Computed values

1. Ca3MnN3 [Cmcm]: r²SCAN mean spins with what they induce (Mn) 1.95 μB
2. CoNi [P-6m2]: r²SCAN site moments (Co) 1.98 μB, site moments (Ni) 0.79 μB; vs experiment: CoNi (alloy, Fm-3m): ordered moment = 0.65 μB (for Ni, neutron diffuse scattering); CoNi (Fm-3m): ordered moment = 1.8 μB (for Co, neutron diffraction)
3. NiRhCu2 [C2/m]: r²SCAN site moments (Ni) 0.41 μB, site moments (Rh) 0.41 μB
4. TaMo3 [#71]: r²SCAN interband ε2 (3 eV) 24, interband ε2 (5 eV) 21